normal spinel magnesium orthotitanate | vdW-DF2 | calculated largest eigenvalue gap in the neighborhood of the Fermi level: 4.554 eV | calculated electronic gap between occupied and empty levels: 4.554 eV
rhombohedral aluminum carbide, biaxially strained by +1.5% in the (0001) plane | PBEsol | calculated largest eigenvalue gap in the neighborhood of the Fermi level: 1.249 eV | calculated electronic gap between occupied and empty levels: 1.249 eV [experimental value: unstrained Al4C3 (R-3m): band gap = 2.3 eV (single crystal, optical absorption)]
Ge$_2$Si$_3$ in Cm, No. 8, P$_{Si}$ (site 4 of 6), site fraction 1/18 | GFN1-xTB (tight binding) | calculated largest eigenvalue gap in the neighborhood of the Fermi level: 0.383 eV | calculated electronic gap between occupied and empty levels: 0.000 eV
cubic cesium hexafluoroaluminate in Fm$\bar{3}$m, No. 225, neutral Va$_{Al}$, 40-atom simulation cell | PBEsol | calculated largest eigenvalue gap in the neighborhood of the Fermi level: 5.570 eV | calculated electronic gap between occupied and empty levels: 0.339 eV
Rb$_3$TaO$_8$ in I$\bar{4}$2m, No. 121, neutral Va$_{Rb}$ (8-fold site), 24-atom simulation cell | PBE | calculated largest eigenvalue gap in the neighborhood of the Fermi level: 3.335 eV | calculated electronic gap between occupied and empty levels: 0.000 eV
BNbO$_4$ in I4$_1$/amd, No. 141 | PBE | calculated largest eigenvalue gap in the neighborhood of the Fermi level: 2.696 eV | calculated electronic gap between occupied and empty levels: 2.696 eV
LaYNb$_2$O$_8$ in C2, No. 5 | r2SCAN | calculated largest eigenvalue gap in the neighborhood of the Fermi level: 4.021 eV | calculated electronic gap between occupied and empty levels: 4.021 eV
Tl5RbCl5Br in Pmmm, neutral Br-on-Cl antisite (site 1 of 3), 24-atom cell | LDA | calculated largest eigenvalue gap in the neighborhood of the Fermi level: 1.844 eV | calculated electronic gap between occupied and empty levels: 1.844 eV